First-principles data

crystal  space group  case  lab value  functional  remark  calculated band gap Eg [eV]
Mn2K2STeSe  No. 8  -  -  PBEsol0  -  2.8
tellurium dioxide  No. 43  -  TeO2 (P41212): optical gap = 3.5 eV  hybrid DFT (HSE06)  -  4.7
AlIn4AgSe8  No. 111  -  -  hybrid DFT (HSE06)  -  1.3
Ti2FePt9  P4/mmm  -  -  DFT (LDA)  not the ground state  0.0
BiHgLi  No. 63  -  -  hybrid DFT (HSE06)  -  0.0
PtRaCl6  No. 166  (0001) in-plane biaxial strain of -0.75%  -  hybrid DFT (HSE06)  -  3.0
GeSi6C  No. 38  -1.5% [001] uniaxial strain  -  optB88-vdW  -  0.0
mercuric selenide  No. 154  +0.8% [1-100] uniaxial strain  unstrained HgSe (F-43m): band gap = 0.0 eV (zero-gap material)  DD-r2SCANH  -  2.2
Pb2SeTe  No. 74  -  PbSe0.5Te0.5 (alloy, Fm-3m): band gap = 0.3 eV (300 K, optical gap)  HSE12  -  0.7
Cr2ScGe2  No. 139  -1.5% biaxial (001) strain at constant perpendicular cell length  -  DFT-PBEsol  -  0.0
molybdenum phosphide  No. 194  (0001) in-plane biaxial strain of +1%  unstrained MoP (P-6m2): band gap = 0 eV (a metal, no gap)  DFT-PBEsol  -  0.0
WNiSb2  No. 194  -  -  HSE12s  -  0.0
Al2In4NSb5  No. 6  -  -  hybrid DFT (HSE06)  -  0.0
C11H12FIN4O3  No. 1  -  -  r2SCAN+rVV10  -  3.1
AlInCu2O4  No. 10  at 1.5 GPa  -  DFT (LDA)  -  1.1
Ir4Sb4SeS3  No. 146  -  -  hybrid DFT (HSE06)  -  2.1
dimanganese boride  No. 140  -  Mn2B (phase not stated): band gap = 0 eV (a metal, no gap)  vdW-DF2  -  0.0
Ni3PtFe2Co2  No. 107  -  -  DFT (LDA)  -  0.0
BiRuNaSbO6  No. 146  -  -  PBEsol+DMFT  -  0.7
C8H14O4  No. 1  at 1.5 GPa  -  r2SCAN+D3(BJ)  -  5.5
Zr2TiCo2Si3  Cmc21  +2% biaxial strain in the (001) plane, other dimensions held  -  HISS  -  0.0
Mo2Hf2C3  R3m  -  -  SG4  -  0.0
FeHf3  No. 223  -  -  HISS  not the ground state  0.0
CdMgCl2  No. 166  -  -  HISS  doubtful: the gap is so narrow that the bands may be crossed or inverted  0.0